Q: What does GGA-PBEsol give for La3LuS6 [P3m1]?
A: The min. optical phonon freq. at Γ (imag. as negative) is 53.13 cm-1, the mean high-frequency relative permittivity is 7.514, the isotropically averaged refractive index n(λ → ∞) is 2.741 and the Δn (n_e − n_o) is -0.026.

Task: estimate the LDA result for CsClF [I4/mmm, tetragonal] (remark: doubtful).
Answer: m_h* (harmonic average over directions) 3.544 m_0

Task: estimate the HSE06+D3 result for SiH₃I [Pmn2₁, orthorhombic].
Answer: maximum distance from H to its first-shell neighbors 1.478 Å

Task: estimate the r²SCAN result for Sc₂ZnIn [P4/mmm, tetragonal] (strained +6.75% in shear between [100] and [001]) (remark: without LO-TO splitting).
Answer: highest optical phonon frequency at Γ 231 cm-1

Task: estimate the LDA result for Ni₅Sb [Cmmm, orthorhombic].
Answer: density of states within about 0.4 eV of the Fermi energy 1.351 states/eV per atom

Q: What does r²SCAN give for W3Ta8Mo [Immm] (at 16 GPa) (remark: without LO-TO splitting)?
A: The highest optical phonon frequency at Γ is 239 cm-1.

Q: What does GGA-PBEsol give for La3AsO6 [R-3]?
A: The atomic volume is 16.4 A^3/atom.

Q: What does PET-OMat-S (machine-learned potential) give for Al5InAs6 [P-31m] (-2% uniaxial strain along [1-100])?
A: The atomic volume is 19.5 A^3/atom.

Q: What does HSE give for MoPdNi₂Ge₂ [P4mm, tetragonal] (uniaxial strain ∥ [001]: -0.5%)?
A: The atomic volume is 13.4 A^3/atom.

Q: What does GGA-PBEsol give for kesterite-type Li₂CuPS₄?
A: The atomic volume is 18.2 A^3/atom.

Task: estimate the PBEsol+DMFT result for NiAg₂In₄ [R3̄m, rhombohedral].
Answer: largest local d moment surviving at long times in the paramagnet 0.042 Bohr magnetons, largest equal-time local magnetic moment of any d shell 0.958 Bohr magnetons and quasiparticle mass renormalization 1.076

Task: estimate the r²SCAN result for Cs₅CuSbAs [R3m, rhombohedral].
Answer: density 4.578 g/cm³, nearest-neighbor distance averaged over all atoms 3.237 Å, lattice parameter along the a axis 6.359 Å, c-axis length 28.74 Å, mean shortest distance from Sb to any other atom 2.528 Å and mean shortest distance from As to any other atom 2.289 Å

Task: estimate the TM result for YNiCuSi₂ [I4̄m2, tetragonal].
Answer: heat of formation -0.80 eV per atom

Q: What does DD-RSH-CAM give for CuAlSnSe4 [I-4] (+1% biaxial strain in the (001) plane)?
A: The calculated energy gap is 2.19 eV.
Measurements on unstrained CuAlSnSe4 (tetragonal) find a band gap of 1.9 eV.

Task: estimate the r²SCAN result for η-AuSn4 [Ccce].
Answer: atomic volume 25.5 A^3/atom
In experiments on AuSn4 (Aea2), the volume is 24.84 Å³/atom (diffraction).

Q: What does HSE give for Ga2S2Se [Cc] (-3% biaxial strain in the (001) plane)?
A: The atomic volume is 22.5 A^3/atom.

Q: What does GGA-PBEsol give for Hg₃Zn₂Se₅ [Imm2, orthorhombic]?
A: The heat of formation is -0.38 eV per atom.

Q: What does PET-MAD-S 1.6 (machine-learned potential) give for Al₅P₄Sb [I4̄, tetragonal]?
A: The heat of formation is -0.60 eV per atom.

Task: estimate the r2SCAN+SOC result for chalcopyrite CuGaTe₂.
Answer: atomic volume 27.4 A^3/atom

Q: What does HSEsol give for Sn₁₁C [P3m1, trigonal]?
A: The density of states within about 0.4 eV of the Fermi energy is 0.152 states/eV per atom.

Q: What does r2SCAN+rVV10 give for ZrPdNiSn [F-43m]?
A: The density of states within about 0.2 eV of the Fermi energy is 0.479 states/eV per atom and the avg. Fermi velocity v_F is 4.423 10⁵ m/s.

Q: What does LAK give for cubic antiperovskite Ba₃SnN?
A: The heat of formation is -0.58 eV per atom.

Task: estimate the WC result for CaAgSb [F4̄3m, cubic].
Answer: atomic volume 25.3 A^3/atom
As measured, CaAgSb (Pnma) has a volume of 24.75 Å³/atom (diffraction).

Task: estimate the r2SCAN+D3(BJ) result for HfZrSn₂Se₈ [P1̄, triclinic].
Answer: heat of formation -0.94 eV per atom